{"formula": "Ni3Co2Si10", "sg": "I4/mmm", "case": "biaxial ε_∥ = -2.25%, (001) plane", "xc": "DFT (PBEsol)", "calculated electronic band gap [eV]": 0.00}
{"formula": "antifluorite potassium selenide", "case": "biaxial ε_∥ = -1.5%, (001) plane", "xc": "DFT (PBEsol)", "lowest zone-centre optic mode frequency (negative when imaginary) [cm-1]": 120.6, "ε_∞ (isotropic average)": 3.365, "n_avg (long-wavelength limit, mean over directions)": 1.835, "optical birefringence (extraordinary minus ordinary)": 0.001}
{"formula": "Ni2FeGe", "sg": "P4/mmm", "case": "biaxial ε_∥ = -2%, (001) plane", "xc": "DFT (r2SCAN)", "remark": "not the ground state; doubtful", "volume per atom [Å³ per atom]": 11.3}
{"formula": "Li10LaBa", "sg": "Pmmm", "xc": "DFT (PBEsol)", "volume per atom [Å³ per atom]": 26.0}
{"formula": "HfSi2O6", "sg": "C222", "xc": "DFT (PBE)", "remark": "doubtful", "m_h* (harmonic average over directions) [m0]": 2.049}
{"formula": "tungstic oxide", "sg": "P4/nmm", "xc": "AM05", "elastic stiffness constant C33 [GPa]": 193.1, "elastic stiffness constant C44 [GPa]": 58.40, "Poisson's ratio (Voigt–Reuss–Hill average)": 0.263, "polycrystalline longitudinal elastic wave velocity v_l [km/s]": 6.590, "speed of sound (shear waves, polycrystal) [km/s]": 3.735, "Debye temperature from elastic constants [K]": 512.5, "experimental value": "WO3 (phase not stated): Debye temperature = 380 K (1 to 55 K, calorimetric, heat capacity)"}
{"formula": "WVO5", "sg": "Amm2", "xc": "LAK", "average DOS within approximately ±0.2 eV of the Fermi level [states/eV per atom]": 0.175, "spin polarization around the Fermi energy [%]": 83.73, "largest local spin magnetic moment μ_spin [Bohr magnetons]": 0.946}
{"formula": "Ca4Te3Se", "sg": "Pm-3m", "xc": "PBE0@PBE", "calculated electronic band gap [eV]": 3.13}
{"formula": "MgNaHBr2", "sg": "Pmmm", "xc": "CHGNet 0.3.0 (machine-learned potential)", "volume per atom [Å³ per atom]": 22.3}
{"formula": "indium monotelluride", "sg": "P6_3/mmc", "xc": "DFT (LDA)", "G_Hill [GPa]": 13.34, "Hill-averaged Young's modulus [GPa]": 33.85, "elastic stiffness constant C11 [GPa]": 57.53, "elastic stiffness constant C12 [GPa]": 18.47, "elastic stiffness constant C13 [GPa]": 11.18, "elastic stiffness constant C33 [GPa]": 33.20}
{"formula": "Ti2SeS", "sg": "Pmc2_1", "xc": "DFT (PBEsol)", "volume per atom [Å³ per atom]": 15.8}
{"formula": "ZnMg3O4", "sg": "R-3m", "xc": "optB88-vdW", "bulk modulus [GPa]": 151}
{"formula": "Mg2GeSnO6", "sg": "R3", "xc": "DFT (PBEsol)", "calculated electronic band gap [eV]": 3.17}
{"formula": "Sn3TiS7Te", "sg": "R3m", "case": "biaxial ε_∥ = -1.5%, (0001) plane", "xc": "DFT (PBE)", "lattice parameter a [angstrom]": 7.569, "c [angstrom]": 17.65, "mass density [g/cc]": 4.302, "avg. NN distance r_NN [angstrom]": 2.547, "smallest first-neighbour distance of tellurium [angstrom]": 2.901, "d_max from Te to its first coordination shell [angstrom]": 2.901}
{"formula": "C14 HfFe2", "sg": "P63/mmc", "case": "+1.5% uniaxial strain along [0001]", "xc": "PET-OMat-S (machine-learned potential)", "strain energy E_s [meV atom⁻¹]": 1.728, "uniaxial stress (tension positive) [GPa]": 2.703}
{"formula": "Cu2CdAuCe4", "sg": "Pmmm", "xc": "SevenNet-0 (machine-learned potential)", "E_f [eV per atom]": -0.22}
{"formula": "Al5Cu2Ag5", "sg": "P3m1", "xc": "rev-vdW-DF2", "lattice parameter a [angstrom]": 2.861, "c [angstrom]": 26.87, "mass density [g/cc]": 6.989, "avg. NN distance r_NN [angstrom]": 2.737, "smallest first-neighbour distance of copper [angstrom]": 2.538, "d_max from Cu to its first coordination shell [angstrom]": 2.861}
{"formula": "antifluorite rubidium sulphide", "sg": "Fm-3m", "xc": "PBE+D3(BJ)", "ε_s": 6.1}
{"formula": "In2CuNi3", "sg": "P-6m2", "xc": "DFT (LDA)", "volume per atom [Å³ per atom]": 13.3}
{"formula": "La2Si2O7", "sg": "P21/m", "case": "+0.5% biaxial strain in the (001) plane", "xc": "DFT (PBEsol)", "volume per atom [Å³ per atom]": 14.7, "experimental value": "unstrained La2Si2O7 (P-1): volume = 13.17 Å³/atom (diffraction)"}
{"formula": "In4GaAlP6", "sg": "Pm", "case": "-3% uniaxial strain along [100]", "xc": "DFT (PBE)", "lattice parameter a [angstrom]": 6.900, "b lattice parameter [angstrom]": 4.147, "c [angstrom]": 10.11, "mass density [g/cc]": 4.261, "avg. NN distance r_NN [angstrom]": 2.455, "smallest first-neighbour distance of phosphorus [angstrom]": 2.386}
{"formula": "La3Ni2B2N3", "sg": "I4/mmm", "case": "-2.4% biaxial strain in the (001) plane", "xc": "MACE-MPA-0 (machine-learned potential)", "volume per atom [Å³ per atom]": 13.9, "experimental value": "unstrained La3Ni2B2N3 (I4/mmm): volume = 14.30 Å³/atom (diffraction)"}
{"formula": "Ge2VSbTe5", "sg": "P3m1", "xc": "PET-OMat-S (machine-learned potential)", "remark": "doubtful: it includes the strain energy of another functional's geometry", "E_f [eV per atom]": -0.11}
{"formula": "Al6GaN7", "sg": "R3m", "xc": "DFT (PBEsol)", "average electron effective mass [m0]": 0.38}
{"formula": "In2BN2As", "sg": "Imm2", "xc": "PET-MAD-S 1.6 (machine-learned potential)", "E_f [eV per atom]": -0.17}
{"formula": "InBNSb", "sg": "Cm", "case": "1.5 GPa", "xc": "optB88-vdW", "average DOS within approximately ±0.2 eV of the Fermi level [states/eV per atom]": 0.322, "average electron speed at the Fermi level [10⁵ m/s]": 6.868}
{"formula": "hafnium germanate", "sg": "Cmmm", "xc": "LDA (VWN)", "average electron effective mass [m0]": 0.34}
{"formula": "TiSiC2", "sg": "R3m", "xc": "rSCAN", "calculated electronic band gap [eV]": 1.54}
{"formula": "Li13Sn5", "sg": "P-3m1", "case": "at 6 GPa", "xc": "DFT (r2SCAN)", "volumetric change [%]": -13.58}
{"formula": "MnFeTe2", "sg": "P-3m1", "case": "-1% uniaxial strain along [0001]", "xc": "DFT (LDA)", "remark": "doubtful", "average DOS within approximately ±0.2 eV of the Fermi level [states/eV per atom]": 0.606, "spin polarization around the Fermi energy [%]": 7.50}
{"formula": "Ni2KCs2F9", "sg": "P6_3/mmc", "xc": "PBE+U", "largest local spin magnetic moment μ_spin [Bohr magnetons]": 2.290}
{"formula": "Cr2Ti4Sr3O15", "sg": "C2", "xc": "PBE+U", "net magnetic moment μ [μB/atom]": 0.17}